ordered InP0.5As0.5 in Ima2, no. 46 by PBE+rVV10L (remark: doubtful: it includes the strain energy of another functional's geometry) → total energy with respect to the R3m-ordered phase -0.675 meV atom⁻¹
cubic PbTiO3 in Pm-3m by PBEsol → lattice constant a 3.918 Å, theoretical density 8.367 g/cc, ⟨d_NN⟩ 2.121 Å, minimum first-shell distance around Pb 2.771 Å, longest Pb–neighbour distance in the first coordination sphere 2.771 Å; vs experiment: a = 3.96 Å (cubic perovskite); PbTiO3 (macedonite, tetragonal, P4mm): density 7.82 g/cm³ (natural mineral)
ordered RuSi0.25Ge0.75 in Pm, no. 6, at 6 GPa by PBE → mean atomic volume 14.4 Å³ per atom
B2 WTa by r²SCAN → electronic density of states near the Fermi level (within about 0.2 eV) 0.724 states/eV per atom, mean magnitude of the group velocity on the Fermi surface 6.812 10⁵ m/s
Co9WTaTi in P3m1, no. 156, -2.4% uniaxial strain along [0001] by revTPSS → electronic density of states near the Fermi level (within about 0.4 eV) 0.915 states/eV per atom
calcium metaniobate (CaNb2O6) in P4_2/mnm, no. 136 by r²SCAN → lattice constant a 4.872 Å, lattice parameter c 9.578 Å, theoretical density 4.702 g/cc, ⟨d_NN⟩ 2.020 Å, minimum first-shell distance around Nb 1.990 Å, longest Nb–neighbour distance in the first coordination sphere 2.003 Å; vs experiment: CaNb2O6 (Pbcn): density 4.72 g/cm³
Al2GaInP4 in Pm, no. 6, Pm order with 46% unlike pairs by LDA → mean atomic volume 21.1 Å³ per atom
tetragonal germanium dioxide, +1.5% uniaxial strain along [110], other dimensions held by PET-OMat-S (machine-learned potential) → strain energy per atom 2.692 meV atom⁻¹, uniaxial stress (tension positive) 5.709 GPa
ZrSnS4, sheet, +1% uniaxial strain in its plane, at right angles to a shortest lattice vector by PBE (remark: doubtful: the gap is so narrow that the bands may be inverted) → hole conductivity effective mass (directional harmonic mean) 0.345 m_0
α-calcium hydride, -2.4% biaxial strain in the (010) plane by PET-OMat-S (machine-learned potential) → strain energy per atom 4.549 meV atom⁻¹, mean in-plane stress (negative in compression) -2.565 GPa
YScAlN3 in C2/m by PET-MAD-S 1.6 (machine-learned potential) → Hill shear modulus 67.53 GPa, Young's modulus (Voigt–Reuss–Hill average) 180.8 GPa, largest normal-mode wavenumber at the simulation cell's Brillouin-zone center 690.6 1/cm, total energy with respect to the Imm2-ordered phase -3.187 meV atom⁻¹, Voigt-Reuss-Hill Poisson ratio ν_VRH 0.339, aggregate compressional wave velocity V_P 7.560 km/s
wurtzite CdSe in P63mc by PBEsol → Hill shear modulus 14.80 GPa, Young's modulus (Voigt–Reuss–Hill average) 40.57 GPa, C11 72.96 GPa, C12 44.53 GPa, C13 38.05 GPa; vs experiment: shear modulus 15 GPa (polycrystal, 298 K), Young's modulus 42 GPa, C11 74 GPa (single crystal, 298 K), C12 45.2 GPa (hexagonal, point group 6mm, single crystal), C13 39.26 GPa (single crystal, 300 K)
Ga3O4 in Fd-3m by PBEsol → theoretical density 5.887 g/cc, ⟨d_NN⟩ 2.025 Å, lattice constant a 8.511 Å, first-shell ⟨d⟩ at the Ga site 2.027 Å
ordered In0.5Al0.5N in R-3m, no. 166, +0.5% biaxial strain in the (0001) plane by PBEsol → out-of-plane strain normal to (0001) -0.199 %
Ta2Si4C5 in R-3m, no. 166 by LDA (remark: doubtful: it includes the strain energy of another functional's geometry) → formation energy -0.05 eV atom⁻¹
purple plague (AuAl2) by WC → C44 49.37 GPa, Voigt-Reuss-Hill Poisson ratio ν_VRH 0.336, aggregate compressional wave velocity V_P 4.638 km/s, polycrystalline transverse sound velocity 2.303 km/s, Debye temperature derived from elastic moduli 291.7 K; vs experiment: Debye temperature 192 K (from 197Au recoil-free fraction, Mössbauer recoil-free fraction)